How well do first-principles methods describe Tl2TeS3 (Pnma)?

Direct gap
- calculated, DFT-HSE06: 1.91 eV
- calculated, r²SCAN+rVV10: 1.59 eV
- expt.: 1.61 eV (smallest direct gap, UV/Vis/NIR absorption)

Highest zone-center phonon (calculated without LO-TO splitting)
- calculated, r²SCAN+rVV10: 346 cm⁻¹
- expt.: 342 cm⁻¹ (far-infrared spectroscopy)

Volume
- calculated, DFT-r2SCAN: 28.75 Å³/atom
- calculated, r²SCAN+rVV10: 27.19 Å³/atom
- expt.: 27.41 Å³/atom (293 K, diffraction)